Relaxed structures from a DFT study of K on Nb's site in LiNbO3 (R3c)

They can include metastable forms and reference structures, such as a clean host or a free molecule. Learned potentials proposed many of the starting structures, and made any amorphous part.

A periodic cell (KLi16Nb15O48, charge -2), relaxed in r2SCAN with forces of up to 0.18 eV/Å left:
80
Lattice="-5.1376 -8.8986 0 -10.2753 0 0 -5.1376 -2.9662 -9.2559" pbc="T T T"
Li -15.44 -11.836 -9.233
Li -5.087 -2.963 -8.955
Nb -17.952 -10.338 -8.566
Nb -15.411 -5.991 -8.619
Nb -10.215 -5.941 -8.581
Nb -12.823 -10.447 -8.511
O -14.633 -4.51 -7.891
O -9.335 -10.427 -7.822
O -11.941 -6.157 -7.755
O -6.758 -2.899 -7.753
O -14.512 -10.584 -7.654
O -17.248 -8.824 -7.672
O -12.105 -8.829 -7.657
O -14.435 -7.351 -7.699
O -9.29 -7.332 -7.709
O -6.843 -6.129 -7.72
O -9.583 -4.401 -7.675
O -11.892 -2.863 -7.595
Li -12.816 -4.537 -7.391
Li -10.244 -9.051 -6.9
Li -15.416 -8.93 -6.947
Li -7.493 -4.426 -6.88
Nb -12.778 -7.491 -6.351
Nb -7.727 -7.36 -6.271
Nb -10.285 -3.026 -6.214
K -4.635 -3.015 -5.886
O -13.613 -5.807 -5.508
O -16.009 -10.303 -5.378
O -13.834 -8.728 -5.354
O -8.747 -8.738 -5.409
O -8.487 -5.912 -5.381
O -11.116 -9.992 -5.325
O -16.358 -7.636 -5.324
O -11.241 -7.389 -5.306
O -6.321 -4.61 -5.314
O -11.206 -4.436 -5.346
O -8.622 -3.131 -5.324
Li -7.556 -9.91 -4.667
Li -7.693 -1.514 -4.655
Li -5.231 -5.994 -4.646
Li -10.171 -5.945 -4.521
O -12.907 -2.809 -4.36
Nb -10.388 -8.954 -3.977
Nb -12.871 -4.794 -4.036
Nb -7.584 -4.448 -3.975
Nb -15.353 -8.907 -3.935
O -6.808 -9.105 -3.072
O -14.69 -7.361 -3.065
O -9.581 -7.326 -3.065
O -9.39 -4.688 -3.085
O -4.254 -4.66 -3.126
O -12.174 -2.977 -3.077
O -6.957 -2.878 -3.066
O -9.284 -1.389 -3.054
O -12.004 -9.022 -2.955
O -11.877 -5.933 -2.999
O -6.719 -5.861 -2.956
O -4.194 -1.332 -3.003
Li -7.731 -7.41 -2.347
Li -10.179 -3.07 -2.344
Li -5.094 -3.003 -2.327
Li -12.817 -7.449 -2.171
Nb -10.15 -5.974 -1.662
Nb -5.154 -5.976 -1.605
Nb -7.692 -1.488 -1.616
Nb -2.611 -1.415 -1.622
O -13.692 -6.098 -0.805
O -10.954 -4.402 -0.844
O -5.784 -4.393 -0.765
O -8.68 -2.915 -0.825
O -3.569 -2.848 -0.765
O -11.219 -1.714 -0.815
O -13.516 -8.874 -0.713
O -8.428 -8.807 -0.735
O -11.222 -7.298 -0.73
O -6.087 -7.334 -0.703
O -8.527 -6.113 -0.717
O -6.038 -1.656 -0.688
Li -12.79 -4.463 -0.089
Li -7.666 -4.454 -0.083

A periodic cell (KLi38Nb37O114, charge -4), relaxed in r2SCAN:
190
Lattice="7.7065 10.3818 4.6279 12.8441 -1.4831 -4.6279 -5.1376 11.8649 -4.6279" pbc="T T T"
Li 7.709 10.383 -9.019
O 8.499 8.859 -7.798
O 5.994 10.462 -7.798
O 8.634 11.829 -7.797
Li 5.223 8.915 -6.914
Li 10.222 8.965 -6.912
Li 7.681 13.267 -6.913
Nb 10.269 5.939 -6.229
Nb 2.582 10.389 -6.229
Nb 10.279 14.821 -6.229
K 7.708 10.382 -5.982
O 12.171 3.01 -5.355
O 11.945 5.731 -5.355
O 1.563 9.043 -5.355
O -0.907 10.207 -5.356
O 9.622 16.378 -5.355
O 11.865 17.934 -5.355
O 9.27 4.571 -5.349
O 6.77 5.726 -5.349
O 4.234 7.363 -5.286
O 9.607 7.452 -5.321
O 6.428 8.57 -5.286
O 12.062 8.885 -5.285
O 4.223 10.207 -5.321
O 9.918 10.18 -5.286
O 1.896 11.939 -5.349
O 12.212 11.898 -5.348
O 6.783 12.401 -5.288
O 4.146 13.526 -5.348
O 9.301 13.493 -5.32
O 11.964 14.642 -5.349
O 6.831 14.904 -5.285
Li 10.288 2.979 -4.583
Li 7.725 7.356 -4.625
Li 0.007 11.853 -4.583
Li 5.084 11.887 -4.62
Li 10.323 11.909 -4.624
Li 12.833 16.32 -4.584
Li 12.873 7.336 -4.549
Li 2.488 7.436 -4.549
Li 7.767 16.38 -4.549
Nb 10.269 0.004 -3.905
Nb 7.701 4.447 -3.914
Nb 12.888 4.446 -3.929
Nb -0.023 8.867 -3.928
Nb 5.212 8.85 -3.941
Nb 10.285 8.987 -3.941
Nb 7.631 13.313 -3.94
Nb 12.853 13.344 -3.915
Nb -2.56 13.356 -3.904
Nb 2.573 13.357 -3.914
Nb 10.261 17.837 -3.929
Nb 15.418 17.79 -3.904
O 11.18 4.288 -3.065
O 8.375 6.011 -3.052
O 8.579 8.737 -3.067
O 0.694 10.426 -3.065
O 5.848 10.453 -3.068
O 3.589 11.993 -3.051
O 8.7 11.961 -3.067
O 11.163 13.147 -3.052
O 11.253 16.439 -3.066
O 8.564 -0.147 -3.037
O 5.855 1.549 -3.032
O 10.951 1.593 -3.039
O 3.576 3.069 -3.048
O 8.687 3.114 -3.033
O 13.853 3.07 -3.037
O 6.017 4.281 -3.038
O 3.244 5.927 -2.986
O 13.573 5.97 -3.035
O 0.955 7.512 -3.035
O 11.37 7.503 -3.034
O -1.697 8.72 -3.037
O 3.384 8.654 -3.034
O 13.802 8.745 -2.985
O 16.112 10.461 -3.049
O -1.525 11.971 -3.038
O 13.841 11.97 -3.038
O 0.924 13.172 -3.033
O 16.287 13.196 -3.032
O -1.839 14.909 -3.037
O 3.27 14.9 -3.037
O 13.516 14.865 -3.033
O 8.374 14.994 -3.034
O 0.985 16.406 -3.031
O 16.402 16.389 -3.037
O 6.082 16.479 -2.985
O 3.441 17.621 -3.048
O 13.701 17.587 -3.039
O 8.599 17.669 -3.035
O 10.972 19.361 -3.037
O 6.048 7.499 -2.864
O 11.038 10.388 -2.865
O 6.04 13.263 -2.867
Li 7.737 1.508 -2.281
Li 0.014 5.916 -2.285
Li 10.287 5.956 -2.33
Li 15.426 5.952 -2.285
Li 2.586 10.365 -2.33
Li 7.71 10.383 -2.304
Li 0.009 14.797 -2.281
Li 10.255 14.83 -2.33
Li 15.382 14.846 -2.281
Li 7.689 19.283 -2.285
Li 5.12 5.903 -2.243
Li 12.884 10.382 -2.244
Li 5.124 14.865 -2.244
Nb 0.032 2.96 -1.591
Nb 5.148 2.964 -1.601
Nb 10.351 2.988 -1.584
Nb 7.696 7.426 -1.608
Nb 12.792 7.423 -1.625
Nb 17.977 7.446 -1.592
Nb 2.605 7.462 -1.625
Nb -0.016 11.794 -1.585
Nb 5.156 11.872 -1.608
Nb 10.277 11.85 -1.608
Nb 15.415 11.874 -1.602
Nb 2.565 16.31 -1.601
Nb 7.731 16.265 -1.625
Nb 12.794 16.368 -1.585
Nb 5.119 20.743 -1.591
O 4.185 1.59 -0.754
O 1.738 2.813 -0.778
O 9.577 4.549 -0.755
O 17.253 8.998 -0.779
O 1.723 11.683 -0.755
O 17.088 11.729 -0.755
O 11.828 14.918 -0.755
O 1.856 17.833 -0.754
O 4.138 19.34 -0.779
O 1.904 0.053 -0.73
O 6.824 2.809 -0.718
O 4.472 4.515 -0.724
O 6.753 6.05 -0.676
O 1.559 6.058 -0.74
O 11.866 6.056 -0.689
O 4.241 7.223 -0.69
O 14.531 7.221 -0.741
O 9.393 7.266 -0.74
O 1.884 8.948 -0.689
O 7.031 8.967 -0.707
O 12.182 8.96 -0.691
O 4.168 10.484 -0.74
O 9.277 10.504 -0.707
O 14.411 10.514 -0.724
O 19.56 10.521 -0.729
O 6.823 11.681 -0.707
O 11.941 11.723 -0.676
O 4.435 13.378 -0.676
O 9.568 13.401 -0.74
O 14.713 13.404 -0.717
O 1.592 14.938 -0.717
O 6.706 14.967 -0.691
O 4.246 16.123 -0.724
O 9.379 16.148 -0.69
O 7.038 17.873 -0.74
O 1.666 20.578 -0.73
Li 2.587 4.472 0.002
Li 7.729 4.451 0.015
Li 5.14 8.895 0.023
Li 10.284 8.902 0.023
Li 15.39 8.903 0.002
Li 2.561 13.333 0.015
Li 7.705 13.354 0.023
Li 12.837 13.367 0.015
Li 5.151 17.776 0.002
Nb 5.154 5.933 0.731
Nb 10.259 5.935 0.699
Nb 2.581 10.398 0.699
Nb 7.709 10.383 0.721
Nb 12.84 10.395 0.731
Nb 5.133 14.821 0.731
Nb 10.286 14.816 0.699
O 3.475 5.77 1.596
O 5.833 7.478 1.594
O 10.948 7.493 1.566
O 3.587 9.024 1.566
O 8.689 9.011 1.594
O 13.822 9.024 1.596
O 6.032 10.223 1.594
O 11.163 10.211 1.594
O 8.409 11.917 1.594
O 6.131 13.461 1.594
O 8.593 14.634 1.566
O 5.831 16.357 1.596
Li 7.7 7.406 2.347
Li 5.136 11.88 2.347
Li 10.293 11.865 2.347

A periodic cell (KLi38Nb37O114, charge -2), relaxed in r2SCAN:
190
Lattice="7.7065 10.3818 4.6279 12.8441 -1.4831 -4.6279 -5.1376 11.8649 -4.6279" pbc="T T T"
Li 7.69 10.35 -8.96
O 8.467 8.833 -7.768
O 5.995 10.445 -7.784
O 8.633 11.734 -7.703
Li 5.156 8.823 -7.22
Li 10.188 8.986 -6.917
Li 7.67 13.189 -6.89
Nb 10.277 5.944 -6.206
Nb 2.602 10.39 -6.215
Nb 10.282 14.811 -6.222
K 7.523 10.123 -5.835
O 5.97 8.295 -5.471
O 6.845 5.691 -5.411
O 4.72 7.503 -5.414
O -0.894 10.202 -5.356
O 12.183 11.882 -5.369
O 11.865 17.944 -5.354
O 12.178 3.014 -5.342
O 9.299 4.553 -5.345
O 11.962 5.726 -5.347
O 9.569 7.443 -5.314
O 12.022 8.896 -5.296
O 1.607 9.032 -5.337
O 4.236 10.238 -5.258
O 9.83 10.167 -5.302
O 1.9 11.938 -5.345
O 6.844 12.31 -5.282
O 4.148 13.511 -5.349
O 9.312 13.499 -5.293
O 11.975 14.648 -5.347
O 6.816 14.859 -5.275
O 9.63 16.375 -5.343
Li 12.871 16.351 -4.757
Li 10.292 2.958 -4.582
Li 7.675 7.265 -4.569
Li 0.001 11.866 -4.604
Li 5.095 11.944 -4.622
Li 10.256 11.876 -4.63
Li 7.763 16.357 -4.564
Li 12.851 7.34 -4.536
Li 2.451 7.415 -4.5
Nb 12.819 13.203 -4.019
Nb 7.636 13.289 -3.951
Nb 15.479 17.758 -3.957
Nb 10.275 -0.005 -3.887
Nb 7.71 4.423 -3.912
Nb 12.849 4.423 -3.886
Nb -0.035 8.849 -3.948
Nb 10.258 9.001 -3.95
Nb -2.6 13.335 -3.876
Nb 2.573 13.352 -3.914
Nb 10.248 17.829 -3.938
Nb 5.067 8.983 -3.75
O 13.73 17.51 -3.161
O 6.026 4.286 -3.052
O 3.259 6.024 -3.059
O 8.345 6.02 -3.065
O 8.524 8.756 -3.117
O 0.701 10.43 -3.065
O 5.922 10.49 -3.054
O 13.847 11.944 -3.055
O 13.616 14.781 -3.085
O 3.288 14.898 -3.054
O 0.991 16.415 -3.063
O 16.445 16.37 -3.053
O 3.45 17.615 -3.074
O 8.572 -0.157 -3.023
O 5.85 1.554 -3.027
O 10.96 1.579 -3.022
O 3.58 3.109 -3.047
O 8.693 3.095 -3.029
O 13.832 3.061 -3.008
O 11.154 4.291 -3.048
O 13.559 5.958 -3.034
O 0.974 7.523 -3.022
O 11.35 7.521 -3.034
O -1.677 8.731 -3.019
O 3.359 8.742 -3.022
O 13.798 8.734 -2.997
O 16.115 10.45 -3.047
O -1.522 11.963 -3.042
O 3.604 11.996 -3.041
O 8.717 11.979 -3.037
O 0.925 13.175 -3.036
O 11.193 13.17 -3.044
O 16.31 13.172 -3.021
O -1.863 14.903 -3.029
O 8.375 14.986 -3.03
O 6.093 16.482 -2.978
O 11.263 16.461 -3.017
O 8.596 17.665 -3.036
O 10.961 19.361 -3.039
O 6.044 7.585 -2.93
O 11.02 10.413 -2.89
O 6.032 13.258 -2.882
Li 0.008 14.807 -2.354
Li 7.734 1.497 -2.278
Li -0.008 5.916 -2.269
Li 5.128 5.929 -2.293
Li 10.272 5.965 -2.334
Li 15.423 5.95 -2.279
Li 2.557 10.42 -2.275
Li 10.24 14.826 -2.339
Li 15.508 14.792 -2.293
Li 5.138 14.878 -2.257
Li 7.685 19.277 -2.297
Li 7.749 10.409 -2.242
Li 12.877 10.358 -2.238
Nb 12.962 16.092 -1.825
Nb 0.022 2.947 -1.575
Nb 5.151 2.965 -1.59
Nb 10.335 2.982 -1.574
Nb 2.543 7.389 -1.563
Nb 7.718 7.444 -1.605
Nb 12.785 7.424 -1.63
Nb 17.995 7.446 -1.599
Nb 0.001 11.733 -1.636
Nb 5.149 11.93 -1.569
Nb 10.294 11.862 -1.593
Nb 15.427 11.855 -1.594
Nb 7.747 16.25 -1.636
Nb 2.586 16.286 -1.625
Nb 5.135 20.761 -1.604
O 9.578 4.554 -0.758
O 9.397 7.288 -0.754
O 17.269 8.988 -0.768
O 4.174 10.49 -0.758
O 1.713 11.671 -0.76
O 1.595 14.915 -0.754
O 1.88 17.824 -0.81
O 4.164 19.335 -0.793
O 1.906 0.045 -0.711
O 4.179 1.607 -0.744
O 1.717 2.789 -0.736
O 6.831 2.813 -0.715
O 4.463 4.529 -0.735
O 1.585 6.008 -0.706
O 6.736 6.081 -0.721
O 11.861 6.052 -0.699
O 4.234 7.242 -0.723
O 14.522 7.215 -0.739
O 1.878 8.93 -0.692
O 7.039 8.989 -0.715
O 12.187 8.966 -0.693
O 9.285 10.523 -0.699
O 14.419 10.502 -0.714
O 19.568 10.516 -0.703
O 6.823 11.706 -0.692
O 11.956 11.727 -0.675
O 17.094 11.707 -0.741
O 4.425 13.403 -0.659
O 9.613 13.443 -0.736
O 14.72 13.388 -0.718
O 6.72 14.965 -0.685
O 11.866 14.992 -0.745
O 4.256 16.116 -0.723
O 9.404 16.176 -0.703
O 7.054 17.877 -0.73
O 1.68 20.576 -0.741
Li 2.603 4.419 0.042
Li 7.728 4.47 -0.006
Li 5.143 8.901 0.034
Li 10.295 8.911 0.031
Li 15.404 8.889 0.004
Li 2.574 13.329 0.023
Li 7.725 13.357 0.033
Li 5.168 17.761 -0.011
Li 12.851 13.354 0.058
Nb 5.147 5.934 0.715
Nb 10.277 5.931 0.7
Nb 2.588 10.388 0.705
Nb 7.712 10.395 0.734
Nb 12.857 10.389 0.739
Nb 5.154 14.841 0.748
Nb 10.279 14.841 0.707
O 3.477 5.768 1.598
O 5.829 7.485 1.573
O 10.954 7.497 1.557
O 3.589 9.02 1.563
O 8.695 9.023 1.596
O 13.828 9.029 1.623
O 6.034 10.235 1.595
O 11.169 10.216 1.6
O 8.415 11.937 1.601
O 6.144 13.47 1.609
O 8.617 14.659 1.595
O 5.85 16.371 1.602
Li 7.701 7.393 2.312
Li 5.137 11.879 2.358
Li 10.304 11.882 2.363

A periodic cell (KLi38Nb37O114), relaxed in r2SCAN:
190
Lattice="7.7065 10.3818 4.6279 12.8441 -1.4831 -4.6279 -5.1376 11.8649 -4.6279" pbc="T T T"
Li 7.721 10.369 -8.941
O 8.495 8.856 -7.786
O 6.047 10.485 -7.711
O 8.669 11.744 -7.683
Li 5.19 8.865 -7.173
Li 10.301 8.984 -7.194
Li 7.678 13.187 -6.897
Nb 10.261 5.976 -6.191
Nb 2.597 10.407 -6.202
Nb 10.275 14.838 -6.202
K 7.769 10.128 -5.793
O 6.052 8.355 -5.454
O 10.267 9.999 -5.472
O 6.858 5.705 -5.4
O 4.793 7.563 -5.428
O 11.58 9.303 -5.436
O -0.906 10.21 -5.356
O 12.176 11.978 -5.413
O 4.168 13.5 -5.357
O 12.169 3.043 -5.344
O 9.301 4.57 -5.333
O 11.951 5.781 -5.335
O 9.54 7.463 -5.263
O 1.599 9.048 -5.315
O 1.879 11.951 -5.329
O 6.877 12.286 -5.288
O 9.328 13.498 -5.291
O 11.971 14.697 -5.339
O 6.823 14.85 -5.279
O 9.621 16.412 -5.336
O 11.853 17.964 -5.338
O 4.226 10.247 -5.245
Li -0.056 11.895 -4.779
Li 12.885 16.378 -4.748
Li 10.282 2.956 -4.603
Li 7.632 7.268 -4.555
Li 5.146 11.905 -4.634
Li 10.348 11.904 -4.598
Li 7.769 16.365 -4.554
Li 12.907 7.3 -4.482
Li 2.436 7.435 -4.487
Nb -0.039 8.852 -3.954
Nb 12.831 13.246 -4.006
Nb 7.641 13.282 -3.952
Nb 2.699 13.398 -4.008
Nb 10.3 -0.011 -3.864
Nb 7.718 4.436 -3.905
Nb 12.853 4.432 -3.898
Nb -2.605 13.413 -3.928
Nb 10.286 17.82 -3.891
Nb 15.479 17.777 -3.946
Nb 10.235 8.83 -3.757
Nb 5.066 8.993 -3.748
O -1.477 12.034 -3.173
O 13.73 17.533 -3.15
O 5.829 1.567 -3.054
O 3.579 3.141 -3.071
O 6.02 4.309 -3.064
O 3.246 6.053 -3.058
O 13.705 8.71 -3.067
O 8.463 8.804 -3.118
O 8.729 11.938 -3.086
O 13.832 11.964 -3.062
O 11.187 13.146 -3.056
O 0.934 13.303 -3.068
O 13.621 14.812 -3.078
O 3.297 14.921 -3.066
O 3.454 17.629 -3.077
O 8.584 -0.159 -3.006
O 10.967 1.601 -3.027
O 8.689 3.1 -3.024
O 13.811 3.088 -2.992
O 11.144 4.306 -3.047
O 8.334 6.04 -3.048
O 13.547 5.978 -3.023
O 0.961 7.534 -3.018
O 11.301 7.463 -3.047
O -1.684 8.743 -3.015
O 3.353 8.745 -3.029
O 0.659 10.435 -2.999
O 16.074 10.448 -3.048
O 5.895 10.505 -3.038
O 3.566 12.02 -3.03
O 16.307 13.174 -3.02
O -1.873 14.961 -3.042
O 8.372 14.983 -3.025
O 16.444 16.394 -3.037
O 0.993 16.458 -3.049
O 6.101 16.498 -2.99
O 11.266 16.461 -2.988
O 8.606 17.683 -3.033
O 10.973 19.364 -3.007
O 6.038 7.587 -2.921
O 10.957 10.358 -2.918
O 6.028 13.247 -2.892
Li 7.712 1.5 -2.346
Li -0.02 5.932 -2.274
Li 5.104 5.936 -2.306
Li 10.237 5.924 -2.275
Li 15.437 5.941 -2.265
Li 2.542 10.395 -2.262
Li 12.856 10.364 -2.268
Li 10.245 14.834 -2.337
Li 15.519 14.803 -2.288
Li -0.016 14.946 -2.347
Li 7.686 19.292 -2.291
Li 7.71 10.44 -2.199
Li 5.159 14.896 -2.248
Nb 0.137 12.029 -1.867
Nb 12.981 16.117 -1.802
Nb -0.002 2.966 -1.584
Nb 5.155 3.01 -1.611
Nb 10.372 3.022 -1.61
Nb 2.541 7.406 -1.567
Nb 7.669 7.433 -1.571
Nb 12.881 7.42 -1.57
Nb 18 7.461 -1.58
Nb 5.133 11.945 -1.557
Nb 10.262 11.886 -1.588
Nb 15.422 11.868 -1.583
Nb 2.591 16.317 -1.619
Nb 7.743 16.262 -1.642
Nb 5.12 20.785 -1.608
O 4.161 1.649 -0.802
O 1.709 2.831 -0.753
O 9.589 4.556 -0.763
O 9.384 7.301 -0.773
O 1.895 17.853 -0.803
O 4.159 19.356 -0.792
O 1.893 0.069 -0.727
O 6.837 2.83 -0.74
O 4.459 4.557 -0.737
O 1.573 6.032 -0.7
O 6.721 6.076 -0.695
O 11.87 6.071 -0.712
O 4.222 7.271 -0.71
O 14.548 7.277 -0.705
O 1.847 8.95 -0.71
O 7.015 8.995 -0.704
O 12.17 8.958 -0.719
O 17.286 9.004 -0.735
O 4.117 10.519 -0.748
O 9.259 10.535 -0.705
O 14.408 10.501 -0.724
O 19.573 10.534 -0.686
O 1.619 11.67 -0.749
O 6.803 11.714 -0.686
O 11.936 11.711 -0.716
O 17.081 11.709 -0.735
O 4.415 13.42 -0.657
O 9.588 13.448 -0.74
O 14.718 13.404 -0.713
O 1.602 14.945 -0.747
O 6.712 14.982 -0.685
O 11.862 15.019 -0.75
O 4.258 16.137 -0.717
O 9.401 16.192 -0.71
O 7.05 17.887 -0.726
O 1.672 20.6 -0.718
Li 2.604 4.455 0.034
Li 7.721 4.49 0.002
Li 5.127 8.929 0.049
Li 10.284 8.925 0.042
Li 15.433 8.94 0.044
Li 7.705 13.374 0.045
Li 12.836 13.365 0.042
Li 5.164 17.786 -0.016
Li 2.573 13.357 0.064
Nb 5.122 5.958 0.731
Nb 10.278 5.954 0.701
Nb 2.566 10.383 0.711
Nb 7.698 10.406 0.746
Nb 12.852 10.395 0.723
Nb 10.265 14.871 0.706
Nb 5.15 14.871 0.753
O 3.455 5.791 1.601
O 5.812 7.506 1.59
O 10.948 7.513 1.552
O 3.55 9.04 1.59
O 8.683 9.031 1.592
O 13.825 9.047 1.627
O 6.011 10.245 1.599
O 11.163 10.224 1.584
O 8.399 11.952 1.6
O 6.138 13.488 1.611
O 8.608 14.682 1.591
O 5.837 16.39 1.625
Li 7.703 7.407 2.316
Li 10.306 11.906 2.325
Li 5.114 11.893 2.365

A periodic cell (KLi38Nb37O114, charge +2), relaxed in r2SCAN with forces of up to 0.11 eV/Å left:
190
Lattice="7.7065 10.3818 4.6279 12.8441 -1.4831 -4.6279 -5.1376 11.8649 -4.6279" pbc="T T T"
Li 7.706 10.381 -8.89
O 8.429 8.868 -7.663
O 6.035 10.513 -7.663
O 8.656 11.763 -7.662
Li 5.214 8.874 -7.136
Li 10.257 8.976 -7.134
Li 7.648 13.293 -7.134
Nb 10.254 5.951 -6.156
Nb 2.595 10.388 -6.156
Nb 10.269 14.804 -6.155
K 7.707 10.381 -5.726
O 6.86 5.722 -5.372
O 4.855 7.588 -5.403
O 6.112 8.388 -5.432
O 11.551 9.309 -5.403
O 10.23 9.998 -5.431
O 12.166 11.977 -5.372
O 6.777 12.758 -5.431
O 4.095 13.444 -5.372
O 6.713 14.246 -5.403
O 12.19 3.018 -5.311
O 9.303 4.537 -5.296
O 11.945 5.75 -5.286
O 1.577 9.026 -5.287
O -0.911 10.182 -5.311
O 1.847 11.921 -5.296
O 11.97 14.685 -5.296
O 9.598 16.366 -5.287
O 11.844 17.944 -5.311
O 9.554 7.441 -5.222
O 4.237 10.254 -5.222
O 9.331 13.449 -5.221
Li 10.299 2.89 -4.746
Li -0.077 11.881 -4.746
Li 12.898 16.371 -4.745
Li 7.653 7.326 -4.551
Li 10.379 11.862 -4.552
Li 5.087 11.954 -4.551
Li 12.914 7.271 -4.459
Li 2.409 7.426 -4.46
Li 7.797 16.446 -4.459
Nb 7.629 4.508 -3.966
Nb 12.831 13.251 -3.965
Nb 2.658 13.384 -3.965
Nb 10.243 -0.057 -3.888
Nb 12.861 4.422 -3.868
Nb -0.031 8.897 -3.87
Nb -2.602 13.402 -3.889
Nb 10.289 17.823 -3.87
Nb 15.477 17.797 -3.888
Nb 10.236 8.81 -3.724
Nb 5.081 8.976 -3.725
Nb 7.802 13.357 -3.724
O 10.888 1.606 -3.134
O 8.473 8.768 -3.074
O 5.926 10.525 -3.074
O 8.721 11.851 -3.074
O -1.484 12.014 -3.134
O 13.715 17.525 -3.134
O 8.548 -0.194 -2.992
O 5.805 1.545 -3.019
O 8.578 3.041 -3.031
O 3.576 3.123 -3.047
O 13.822 3.069 -2.959
O 6.001 4.303 -3.045
O 3.239 6.035 -3.04
O 8.336 6 -3.014
O 13.562 5.961 -2.996
O 11.31 7.447 -3.016
O 0.951 7.522 -2.995
O -1.683 8.742 -2.96
O 3.364 8.729 -3.017
O 13.705 8.686 -3.039
O 0.672 10.433 -2.951
O 16.057 10.433 -3.048
O 13.823 11.943 -3.045
O 3.597 12.028 -3.013
O 11.187 13.116 -3.014
O 16.311 13.152 -3.018
O 0.913 13.296 -3.031
O 13.627 14.807 -3.032
O -1.873 14.94 -2.993
O 3.296 14.898 -3.046
O 8.447 14.968 -3.017
O 1.005 16.446 -3.019
O 6.176 16.423 -3.039
O 11.268 16.447 -2.951
O 16.445 16.398 -2.993
O 3.487 17.588 -3.048
O 8.607 17.662 -2.995
O 10.981 19.333 -2.96
O 11.18 4.263 -2.949
O 6.045 7.576 -2.886
O 10.969 10.344 -2.885
O 6.107 13.224 -2.885
Li 7.608 1.406 -2.308
Li 5.085 5.934 -2.253
Li 12.869 10.334 -2.253
Li 15.527 14.783 -2.308
Li 5.166 14.875 -2.252
Li -0.017 14.954 -2.308
Li -0.026 5.911 -2.243
Li 10.276 5.913 -2.236
Li 15.444 5.92 -2.244
Li 2.553 10.39 -2.237
Li 10.291 14.839 -2.237
Li 7.701 19.312 -2.244
Li 7.707 10.382 -2.145
Nb 10.066 2.972 -1.806
Nb 0.112 12.041 -1.806
Nb 12.942 16.128 -1.806
Nb 0.001 2.935 -1.563
Nb 5.136 2.99 -1.58
Nb 18.008 7.43 -1.563
Nb 15.392 11.85 -1.58
Nb 2.591 16.302 -1.58
Nb 5.111 20.777 -1.563
Nb 2.541 7.388 -1.547
Nb 7.672 7.401 -1.531
Nb 12.881 7.403 -1.546
Nb 10.305 11.84 -1.531
Nb 5.143 11.901 -1.531
Nb 7.698 16.35 -1.547
O 4.147 1.632 -0.766
O 17.063 11.673 -0.766
O 1.91 17.838 -0.767
O 1.888 0.043 -0.669
O 1.711 2.806 -0.726
O 6.821 2.818 -0.713
O 4.453 4.539 -0.703
O 9.649 4.464 -0.728
O 1.576 6.021 -0.668
O 6.723 6.046 -0.665
O 11.88 6.031 -0.7
O 4.223 7.243 -0.686
O 9.398 7.233 -0.737
O 14.549 7.253 -0.668
O 1.854 8.943 -0.701
O 12.167 8.933 -0.686
O 7.027 8.966 -0.672
O 17.265 8.976 -0.726
O 4.134 10.492 -0.736
O 9.274 10.5 -0.671
O 14.394 10.484 -0.702
O 19.57 10.511 -0.668
O 1.612 11.658 -0.727
O 6.821 11.679 -0.672
O 11.953 11.697 -0.664
O 4.445 13.4 -0.663
O 9.589 13.419 -0.736
O 14.699 13.395 -0.713
O 1.6 14.928 -0.714
O 6.732 14.967 -0.685
O 11.86 15.02 -0.727
O 4.274 16.12 -0.703
O 9.388 16.169 -0.7
O 6.997 17.871 -0.668
O 4.145 19.361 -0.726
O 1.664 20.591 -0.669
Li 2.592 4.436 0.063
Li 7.707 4.47 0.073
Li 5.132 8.896 0.081
Li 10.28 8.894 0.082
Li 15.412 8.925 0.063
Li 2.586 13.336 0.073
Li 12.826 13.337 0.074
Li 7.708 13.353 0.081
Li 5.115 17.782 0.062
Nb 10.303 5.935 0.733
Nb 2.558 10.355 0.733
Nb 10.259 14.853 0.733
Nb 5.11 5.933 0.764
Nb 7.706 10.381 0.782
Nb 12.856 10.356 0.764
Nb 5.152 14.854 0.765
O 5.81 7.484 1.622
O 10.957 7.463 1.612
O 3.553 9.026 1.612
O 8.694 9 1.625
O 6.016 10.218 1.625
O 11.164 10.188 1.623
O 8.411 11.928 1.624
O 6.146 13.473 1.623
O 8.609 14.657 1.612
O 3.458 5.761 1.653
O 13.832 9.012 1.653
O 5.83 16.371 1.652
Li 7.711 7.378 2.352
Li 5.103 11.879 2.353
Li 10.305 11.886 2.353
